Computed values

ScGe2SbS5 (space group Cm) by r2SCAN (remark: without LO-TO splitting) => maximum zone-center phonon frequency (no LO-TO splitting) 309 cm⁻¹
NaAlAsH (space group P63mc) by PBEsol (remark: without LO-TO splitting) => maximum zone-center phonon frequency (no LO-TO splitting) 1604 cm⁻¹
Pt4Si3Ge (space group Pm), -2% uniaxial strain along [001] by PBEsol (remark: without LO-TO splitting) => maximum zone-center phonon frequency (no LO-TO splitting) 401 cm⁻¹
TaTiNb4Si4 (space group P4/m), +1% biaxial strain in the (001) plane by PBEsol (remark: without LO-TO splitting) => maximum zone-center phonon frequency (no LO-TO splitting) 469 cm⁻¹
Y2Ir3Cu (space group R-3m) by PBEsol (remark: without LO-TO splitting) => maximum zone-center phonon frequency (no LO-TO splitting) 275 cm⁻¹
CdHg2MnS4 (space group Cm) by MACE-MPA-0 (machine-learned potential) (remark: not the ground state; without LO-TO splitting) => maximum zone-center phonon frequency (no LO-TO splitting) 282 cm⁻¹
HfIrAgSn (space group I-4m2) by PET-OMAD-S (machine-learned potential) (remark: doubtful: it relaxed to a cell whose proportions differ from the given one's by over 8%; without LO-TO splitting) => maximum zone-center phonon frequency (no LO-TO splitting) 150 cm⁻¹
γ-Ge3N4 (space group Fd-3m), +2% uniaxial strain along [001] by PBEsol (remark: without LO-TO splitting) => maximum zone-center phonon frequency (no LO-TO splitting) 815 cm⁻¹; vs experiment: unstrained Ge3N4 (Fd-3m): highest zone-centre phonon 854 cm⁻¹ (polycrystal, Raman)